DFT results

crystal & symmetry & measured & functional & bulk modulus [GPa] \\
\hline
MgRuSb & P4/nmm & - & r2SCAN+rVV10 & 100 \\
Bi$_8$Te$_9$ & R$\bar{3}$m & - & r2SCAN+rVV10 & 32 \\
K$_2$Sr$_3$Br$_8$ & C2 & - & DFT (r2SCAN) & 14 \\
NiMo6Te8 & P1 & - & r2SCAN+rVV10 & 51 \\
SrIn$_2$Te$_2$Se$_2$ & Cccm & - & r2SCAN+rVV10 & 28 \\
Bi$_3$W$_2$SbO$_{12}$ & P1 & - & r2SCAN+U & 56 \\
colquiriite-type LiCaGaF$_6$ & - & - & DFT (r2SCAN) & 71 \\
Co$_{14}$Al & P4$_2$/mnm & - & DFT (r2SCAN) & 203 \\
Ta2V3Ge & P63/mmc & - & DFT (r2SCAN) & 199 \\
In$_2$Te & P$\bar{3}$m1 & - & r2SCAN+rVV10 & 32 \\
GaCrO3 & R32 & - & DFT (r2SCAN) & 237 \\
La$_5$Sn$_2$O$_{12}$ & C2/m & - & DFT (r2SCAN) & 133 \\
K$_2$PtC$_2$ & P$\bar{3}$m1 & - & r2SCAN+rVV10 & 46 \\
Ni5SbTe2 & I4/mmm & - & DFT (PBEsol) & 52 \\
NdCu4Ag & F-43m & - & r2SCAN+rVV10 & 118 \\
tetragonal lanthanum vanadate & I4$_1$/amd & LaVO4 (I41/amd): bulk modulus 93 GPa (nanostructure, high-pressure XRD) & DFT (r2SCAN) & 115 \\